Calculated properties

Calculations on wurtzite InN (P6<sub>3</sub>mc) (-0.5% isotropic strain within the (11-20) plane) with SevenNet-l3i5+D3(BJ) (machine-learned potential) (remark: without LO-TO splitting) yield a maximum zone-center phonon frequency (no LO-TO splitting) of 570 cm-1. As measured, InN (F-43m) has a highest zone-centre phonon of 457 cm⁻¹ (film, Raman scattering).

Calculations on Fe<sub>3</sub>Co<sub>2</sub>Pd (P4/mmm) with PET-OMat-S (machine-learned potential) (remark: without LO-TO splitting) yield a maximum zone-center phonon frequency (no LO-TO splitting) of 260 cm-1.

Calculations on β-SrBr<sub>2</sub> with DFT-PBEsol (remark: without LO-TO splitting) yield a maximum zone-center phonon frequency (no LO-TO splitting) of 113 cm-1.

With MACE-MPA-0 (machine-learned potential), we obtain for WPt<sub>2</sub> (Immm) (remark: without LO-TO splitting) a maximum zone-center phonon frequency (no LO-TO splitting) of 156 cm-1.